Computed values

Ho5O7Cl [R-3m, #166] by hybrid DFT (HSE06) (remark: 4f levels left out) → calculated minimum vertical gap between the valence and conduction bands 6.10 eV
Y2Cl3 [C2/m, #12] by hybrid DFT (HSE06) → calculated minimum vertical gap between the valence and conduction bands 1.33 eV [lab value: optical gap 1.14 eV (at room temperature, from optical reflectance, on a pressed powder)]
CsSnH2(HF2)F2 [P-1, #2], non-spin-polarized by r2SCAN+rVV10 → calculated minimum vertical gap between the valence and conduction bands 5.84 eV
gamma-TeO2 [P212121, #19] by hybrid DFT (HSE06) → calculated minimum vertical gap between the valence and conduction bands 4.57 eV, calculated energy gap including spin-orbit interaction 4.11 eV, calculated density 5.37 g cm⁻³, energy relative to the most stable decomposition products 6 meV/atom [lab value: TeO2 (alpha-TeO2 (paratellurite), P41212): smallest direct gap 3.79 eV (powder, diffuse reflectance spectroscopy); TeO2 (paratellurite, P41212): density 6 g/cm³ (293 K); TeO2 (α, P41212): optical gap 3.75 eV]